{"compound": "BaMgC₂N₄", "space_group": "P2/m, monoclinic", "method": "evGW0@PBEsol", "theoretical band gap [eV]": 4.44}
{"compound": "HPbSeCl", "space_group": "C2/m, monoclinic", "system": "-1.5% biaxial strain in the (001) plane", "method": "r2SCAN+rVV10", "energy relative to the unstrained structure [meV atom⁻¹]": 0.371, "average in-plane stress (σxx + σyy)/2 (tensile > 0) [GPa]": -0.111}
{"compound": "KAsS₂", "space_group": "P3̄m1, trigonal", "method": "DFT-HSE06", "V/N [Å3/atom]": 22.9}
{"compound": "Au3Cu", "space_group": "Pm-3m", "system": "+1% biaxial strain in the (110) plane", "method": "DFT-PBEsol", "remark": "without LO-TO splitting", "ω_max(Γ) [1/cm]": 169}
{"compound": "ZrInGa2", "space_group": "I-4m2", "method": "DFT-r2SCAN", "near-Fermi-level density of states (DOS, window half-width ≈ 0.2 eV) [states/eV per atom]": 0.262, "mean Fermi speed [10⁵ m/s]": 8.101, "intraband plasma frequency ωp (isotropic average) [eV]": 5.078, "in-plane Drude plasma frequency [eV]": 5.228, "c-axis Drude plasma frequency [eV]": 4.762, "ρ0λ averaged over transport directions [10⁻¹⁶ Ω m²]": 16.57}
{"compound": "K₂GeAs₂", "space_group": "Ibam, orthorhombic", "measured": "volume 30.58 Å³/atom (diffraction)", "method": "DFT-PBEsol", "V/N [Å3/atom]": 30.2}
{"compound": "lanthanum sulfide La₂S₃", "space_group": "P3̄m1, trigonal", "measured": "La2S3 (Pnma): volume 25.78 Å³/atom (diffraction)", "method": "DFT-PBEsol", "V/N [Å3/atom]": 25.6}
{"compound": "CaB₂GeO₆", "space_group": "R3̄, rhombohedral", "method": "MACE-MPA-0 (machine-learned potential)", "single-crystal elastic constant C44 [GPa]": 47.40, "ν (Hill average)": 0.268, "longitudinal sound velocity vl (polycrystalline) [km/s]": 7.625, "polycrystalline shear wave velocity [km/s]": 4.293, "Debye temperature derived from elastic moduli [K]": 652.7}